Simulation summary

| formula | space group | case | measured | functional | remark | volume [Å³ per atom] |
|---|---|---|---|---|---|---|
| RuNiSi2 | Cm | - | - | MACE-MPA-0 (machine-learned potential) | - | 12 |
| tetragonal PbGe$_2$Si$_5$ | I$\bar{4}$2m | - | - | GFN1-xTB (tight binding) | - | 25 |
| monoclinic AgMnO$_2$ | C2/m | +1% equibiaxial strain in (100) | - | r2SCAN | not the ground state | 13 |
| hexagonal CsRbLa$_2$O$_4$ | P$\bar{6}$m2 | +3% equibiaxial strain in (0001) | - | PBEsol | - | 21 |
| cubic nickel monogermanide | P2$_1$3 | - | NiGe (Pnma): volume = 13.40 Å³/atom (diffraction) | PET-OMAD-S (machine-learned potential) | - | 13 |
| hexagonal SnPt$_3$Ge$_2$ | P6/mmm | - | - | r2SCAN | - | 19 |
| hexagonal ScCu$_2$Ga$_3$ | P6/mmm | - | - | HSE06 | - | 16 |
| rhombohedral CdSiF$_6$ | R$\bar{3}$ | +1% equibiaxial strain in (10$\bar{1}$0) | - | r2SCAN | - | 12 |
| tetragonal ordered Hg$_{0.5}$Zn$_{0.5}$O | I$\bar{4}$2d | - | - | PET-OMat-S (machine-learned potential) | - | 15 |
| AgCuZnSiSe4 | I-4 | -1% biaxial strain in the (100) plane | - | PBEsol | - | 22 |
| trigonal HfTi$_2$SiC$_4$ | P3m1 | -0.8% equibiaxial strain in (0001) | - | r2SCAN | - | 13 |
| orthorhombic Ta$_2$V$_3$ | Fmmm | at 12 GPa | - | r2SCAN+SOC | - | 14 |
| orthorhombic Cd$_2$Be$_2$S$_3$Se | Amm2 | at 10 GPa | - | optB86b-vdW | - | 18 |
| trigonal La$_3$Mg$_2$Ga | P$\bar{3}$m1 | - | - | PET-MAD-S 1.6 (machine-learned potential) | - | 30 |
| monoclinic Ta$_3$Mo$_5$ | C2 | - | - | r2SCAN+SOC | - | 16 |
| orthorhombic sodium nitrite | Amm2 | - | NaNO2 (Imm2): volume = 13.92 Å³/atom (diffraction) | LAK | - | 12 |